Simulation summary

| formula | space group | case | functional | remark | result | experiment |
|---|---|---|---|---|---|---|
| Ti3Mo3Co7 | R3m | -1.5% biaxial strain in the (11-20) plane | r²SCAN+rVV10 | - | DOS within ~0.4 eV of EF 1.235 states/eV per atom; strain energy 8.268 meV per atom; average in-plane normal stress (+ tensile, − compressive) -7.368 GPa | - |
| InGa3Se3S | P3m1 | - | PBE+D3(BJ) | - | average electron effective mass 0.12 m₀ | - |
| SnMoS4 | Imma | - | SevenNet-0 (machine-learned potential) | - | K0 28 GPa | - |
| GeBi2Te4 | - | two-dimensional crystal | HSE06@PBE | - | ionization energy 5.3 eV | - |
| NbWO4 | Cmmm | - | GGA-PBE | doubtful: the average over energy may be far from the value at the Fermi level itself, and can even change the other way | DOS within ~0.2 eV of EF 0.503 states/eV per atom | - |
| SnSeTe | P63mc | - | rev-vdW-DF2 | - | E_f -0.1 eV/atom | - |
| Sr2TiGeO6 | Fm-3m | - | r2SCAN meta-GGA | - | K0 194 GPa | - |
| Cs2BrI | P4/mmm | - | PET-MAD-S 1.6+D3(BJ) (machine-learned potential) | - | second-order elastic constant C44 8.73 GPa | - |
| VNbN2 | P3m1 | - | WC | - | DOS within ~0.2 eV of EF 0.547 states/eV per atom; mean carrier speed at the Fermi energy 2.639 10⁵ m/s | - |
| Ti5Ge3 | P63/mcm | -2% biaxial strain in the (11-20) plane | MACE-MPA-0 (machine-learned potential) | - | strain energy 9.400 meV per atom; average in-plane normal stress (+ tensile, − compressive) -4.804 GPa | - |
| In2Ga3AlAs6 | P3m1 | +1% biaxial strain in the (0001) plane | GGA-PBEsol | - | strain energy 1.926 meV per atom; average in-plane normal stress (+ tensile, − compressive) 1.306 GPa | - |
| BaCdSe2 | R-3m | at 6 GPa | PET-OMAD-S (machine-learned potential) | - | volume per atom 25 Å3/atom | - |
| TiMoTe4 | P-3m1 | -3% biaxial strain in the (0001) plane | revTPSS | - | DOS within ~0.4 eV of EF 0.537 states/eV per atom | - |
| TiSn3S3Se5 | P3m1 | +0.5% biaxial strain in the (0001) plane | PBE+D3(BJ) | doubtful: the gap is so narrow that the bands may be inverted | average electron effective mass 0.76 m₀ | - |
| L12 TiCo3 | Pm-3m | - | AM05 | doubtful | mean carrier speed at the Fermi energy 2.242 10⁵ m/s | - |
| ScInN2 | P4/mmm | +1.5% uniaxial strain along [001] | optB88-vdW | - | volume per atom 12 Å3/atom | - |
| RuFeCSe | - | two-dimensional crystal | GGA-PBE | - | net spin moment 0.3 μ_B/atom | - |
| ZrHf5C6 | C2/m | - | MACE-MPA-0 (machine-learned potential) | - | arithmetic mean of the Voigt and Reuss shear moduli 200.6 GPa; Young's modulus (Voigt–Reuss–Hill average) 487.1 GPa; Hill-averaged Poisson ratio 0.214; aggregate compressional wave velocity VP 6.917 km s⁻¹; vt (polycrystal) 4.173 km s⁻¹; Debye characteristic temperature from elastic data 589.0 K | - |
| Ti3Se2O4 | C2 | -1.5% biaxial strain in the (001) plane | GGA-PBE | - | a 5.827 Å; lattice parameter b 11.23 Å; unit-cell parameter c 6.867 Å; density 2.708 g cm⁻³; mean nearest-neighbour (NN) spacing 1.941 Å; shortest Se–X distance (X in the first shell) 2.410 Å | - |
| Li2InScO4 | P-3m1 | - | GGA-PBE | - | average electron effective mass 0.41 m₀ | - |
| Ni2AgSn | Fm-3m | +2.4% biaxial strain in the (111) plane, other dimensions held | optB88-vdW | doubtful: it includes the strain energy of another functional's geometry | strain energy 2.632 meV per atom | - |
| NbAs | I41md | - | GGA-PBEsol | - | second-order elastic constant C44 92.67 GPa; Hill-averaged Poisson ratio 0.271; aggregate compressional wave velocity VP 6.120 km s⁻¹; vt (polycrystal) 3.429 km s⁻¹; Debye characteristic temperature from elastic data 440.6 K | Debye temperature 450 K (Weyl semimetal phase, single crystal, calorimetric, thermal relaxation calorimetry) |
| SiGe | Cm | -1.5% uniaxial strain along [100] | HSE06@PBE | doubtful: the step to a band edge, which was taken from another method's bands, may not hold here | calculated band gap 0.8 eV | Si0.5Ge0.5 (alloy, amorphous): optical gap 1.43 eV (film, hydrogenated a-Si,Ge:H, about 50 at.% Ge, magnetron sputtered, Tauc plot) |
| Ga3AlN4 | P3m1 | -0.5% biaxial strain in the (10-10) plane | GFN1-xTB (tight binding) | - | strain energy 0.390 meV per atom; average in-plane normal stress (+ tensile, − compressive) -0.996 GPa | - |
| BaSrCa2Ti4O12 | I4/mmm | +1% biaxial strain in the (001) plane | r2SCAN meta-GGA | - | strain energy 2.825 meV per atom; average in-plane normal stress (+ tensile, − compressive) 3.736 GPa | - |
| kesterite copper zinc tin sulphide | - | -3% uniaxial strain along [001] | PET-OMat-S (machine-learned potential) | - | strain energy 2.529 meV per atom; tension-positive uniaxial stress -1.282 GPa | - |
| Sn6SSe3Te2 | P3m1 | - | MACE-MPA-0 (machine-learned potential) | - | volume per atom 29 Å3/atom | - |
| BaMgFeH6 | F-43m | - | GGA-PBE | - | E_f -0.3 eV/atom | - |
| Fe2Co3Ni3 | P4mm | +3% biaxial strain in the (110) plane | EAM (force field) | - | volume per atom 12 Å3/atom | - |
| CsRbSCl6 | P42/mmc | - | PET-MAD-S 1.6 (machine-learned potential) | - | E_f -1.2 eV/atom | - |
| In6PAs5 | P3m1 | +2.4% biaxial strain in the (0001) plane | r2SCAN meta-GGA | - | strain component in the direction normal to (0001) -1.364 % | - |
| TaNb3N4 | Pmm2 | +1.5% biaxial strain in the (001) plane | PET-OMat-S (machine-learned potential) | - | lowest zone-center optical phonon frequency (negative if imaginary) 163.6 cm⁻¹ | - |